Computed values

According to r2SCAN meta-GGA, Mg3ZrNi8 [P3m1] has an average volume per atom of 13.0 Å^3/atom.
At the r2SCAN meta-GGA level, MoPd5Au2 [I4/mmm] shows an average volume per atom of 15.6 Å^3/atom.
According to r2SCAN meta-GGA, ordered Ta0.5Nb0.5Au2 [Cmmm] has an average volume per atom of 17.4 Å^3/atom.
At the r2SCAN meta-GGA level, CrFe4Al3 [P4/mmm] shows an average volume per atom of 12.2 Å^3/atom.
In the lab, C6H4Cl3NO2S (P21/c) shows a volume of 14.51 Å³/atom (299 K, diffraction). At the r²SCAN+rVV10 level, C6H4Cl3NO2S [P21/c] shows an average volume per atom of 13.4 Å^3/atom.
At the r²SCAN+rVV10 level, La2ZnSb [Amm2] shows an average volume per atom of 29.5 Å^3/atom.
According to r2SCAN meta-GGA, LiCmF4 [I41/a] has an average volume per atom of 13.0 Å^3/atom.
According to r2SCAN meta-GGA, NbNiRuZn [F-43m] has an average volume per atom of 13.9 Å^3/atom.
According to r2SCAN meta-GGA, Ba4Sr3Ca2 [C2/m] has an average volume per atom of 56.9 Å^3/atom.
At the r2SCAN meta-GGA level, FeCoPt [P63/mmc] shows an average volume per atom of 12.9 Å^3/atom.
At the r²SCAN+rVV10 level, Rb2Y2PaSe6 [C2/m] shows an average volume per atom of 33.0 Å^3/atom.
At the r2SCAN meta-GGA level, Ba2Rh3IrSb4 [P-4m2] shows an average volume per atom of 23.2 Å^3/atom.